Calculated properties

r2SCAN+rVV10 run on tetragonal Ba2PdH4 (I4/mmm) finished: cell volume per atom = 17.4 Å^3/atom
r2SCAN+rVV10 run on hexagonal LiNbSeS (P6_3mc) finished: cell volume per atom = 16.8 Å^3/atom
r2SCAN run on trigonal Ti4Cu15O (P-3) finished: cell volume per atom = 12.2 Å^3/atom
r2SCAN+rVV10 run on tetragonal LiPdH (P4/mmm) finished: cell volume per atom = 10.0 Å^3/atom
r2SCAN run on trigonal Ca2Ta4C5 (P-3m1) finished: cell volume per atom = 13.7 Å^3/atom
r2SCAN+rVV10 run on trigonal CsLi2Sb (P-3m1) finished: cell volume per atom = 30.5 Å^3/atom
r2SCAN run on monoclinic BiW2O6 (C2/c) finished: cell volume per atom = 12.7 Å^3/atom
r2SCAN run on tetragonal Ta8Si4BiSb3 (I422) finished: cell volume per atom = 21.3 Å^3/atom
r2SCAN+rVV10 run on trigonal La5Ni2PtGa2Si3BrF (P3m1) finished: cell volume per atom = 21.9 Å^3/atom
r2SCAN+rVV10 run on orthorhombic RbTaMoSe4 (Pmm2) finished: cell volume per atom = 25.3 Å^3/atom
r2SCAN run on monoclinic Sr2C3 (C2/m) finished: cell volume per atom = 17.4 Å^3/atom
r2SCAN run on hexagonal CsY3Al4Te2 (P-6m2) finished: cell volume per atom = 28.9 Å^3/atom
r2SCAN run on monoclinic IrSiP3 (Pc) finished: cell volume per atom = 16.0 Å^3/atom
r2SCAN run on tetragonal V4N5 (I4/m) finished: cell volume per atom = 9.0 Å^3/atom
r2SCAN run on monoclinic Li6CdGe3Te2S8 (C2) finished: cell volume per atom = 22.4 Å^3/atom
r2SCAN+rVV10 run on sinhalite (MgAlBO4) finished: cell volume per atom = 8.6 Å^3/atom [experiment: volume = 8.66 Å³/atom (diffraction)]